DFT results

CrRuO3 (R3c, no. 161) by PBEsol+U (remark: not the ground state) => magnetic moment 0.00 μB/atom
4H-zinc(II) sulfide by r2SCAN+rVV10 => calculated band gap 2.70 eV; vs experiment: band gap = 3.85 eV (4H)
ScLaO3 (R3c, no. 161) by r2SCAN meta-GGA => calculated smallest direct gap 4.786 eV; vs experiment: ScLaO3 (Pnma): band gap = 6.0 eV (onset of optical conductivity)
La2BiAl3O9 (Cmmm, no. 65) by DFT (PBE) (remark: without LO-TO splitting) => maximum zone-center phonon frequency (no LO-TO splitting) 715 1/cm
AlB5N6 (P-62m, no. 189), at 0.5 GPa by r2SCAN+D4 => calculated smallest direct gap 4.453 eV
Ga2SeS (P-6m2, no. 187) by PBE+D3(BJ) => elastic stiffness constant C33 38.05 GPa, elastic stiffness constant C44 10.34 GPa
Sr2F3Cl (R3m, no. 160) by GW (G₀W₀@PBEsol) => calculated band gap 8.99 eV
Pt3IrGeSi3 (Pm, no. 6), at 16 GPa by DFT (PBEsol) => lattice constant a 5.411 Å, b-axis length 3.521 Å, lattice constant c 5.879 Å, theoretical density 13.85 g/cm3, mean nearest-neighbour distance 2.389 Å, average distance from the Ir site to its 6 nearest neighbors 2.432 Å
Au4In7Sb (Amm2), +3% uniaxial strain along [010], other dimensions held by DFT (PBEsol) (remark: doubtful) => electronic density of states near the Fermi level (within about 0.4 eV) 0.337 states/eV per atom
iron orthoniobate (Cmcm, no. 63) by MACE-MPA-0 (machine-learned potential) => B_0 75 GPa
TiAuCu2 (P4/mmm, no. 123) by DFT (PBE) => calculated band gap 0.00 eV
Bi4AsO4I (C2/m, no. 12), +1.5% uniaxial strain along [001] by SevenNet-0 (machine-learned potential) => strain-induced change in total energy 0.846 meV atom⁻¹, uniaxial stress (+ tensile, − compressive) 0.853 GPa